According to bond-order (force field), the (010) surface plane of orthorhombic Cd2ZnTe3 (Imm2) (t_film = 20.2 Å) has a surface energy of 0.59 J/m2.
According to LDA, the (11-20) surface plane of trigonal ordered Ga0.5Al0.5N (P3m1) (t_film = 9.4 Å) has a theoretical band gap of 2.31 eV.
At the r²SCAN level, fluorite-type cobalt disilicide (Fm-3m) shows a formation energy of -0.41 eV/atom. When CoSi2 (Fm-3m) is measured, the formation enthalpy is -24.6 kcal/mol (298 K).
According to PET-OMAD-S (machine-learned potential), the (001) surface plane of B1 hafnium carbide (t_film = 6.9 Å) has a surface energy of 1.92 J/m2. In the lab, HfC (phase not stated) shows a mean surface energy of 1.825 J/m² (1773 K, multiphase equilibrium).
At the r²SCAN+D3(BJ) level, a sheet of Sn2SeS3 (P-3m1) (1 layer) shows a hole mass (harmonic mean over directions) of 0.485 m_e.
At the PBE level, Mg4GeSnO8 (P3m1) shows a lattice constant a of 6.119 Å and a lattice constant c of 5.150 Å.
At the PBE+D3(BJ) level, a freestanding sheet of orthorhombic Sn3ZnO4 (Amm2) (N = 2 layers) (remark: doubtful) shows an ionization energy of 4.84 eV.
According to rev-vdW-DF2, a (110) film of SnPbS2 (about 12 Å thick ({100} on the underlying cubic axes)) has an electron affinity of 3.33 eV.
At the PBE level, the neutral V_Pd defect in cubic palladium ditelluride (Pa-3) (in the tellurium-rich limit, using a cell of 24 atoms) (remark: doubtful) shows a formation energy of 0.26 eV.
At the PBE level, zinc-blende SiGe (F-43m) shows a volume of 21.9 Å³/atom.
At the PBE level, the (110) surface plane of aluminum antimonide (t_film = 4.4 Å) shows a theoretical band gap of 1.39 eV. In experiments on bulk AlSb (F-43m), the band gap is 1.6 eV.
At the LDA level, the neutral V_Si defect (site 1 of 2) in orthorhombic ordered Sn0.25Si0.75O2 (Cmmm) (24-atom host supercell, chemical potentials taken from the elemental phases) shows a formation energy of 13.67 eV.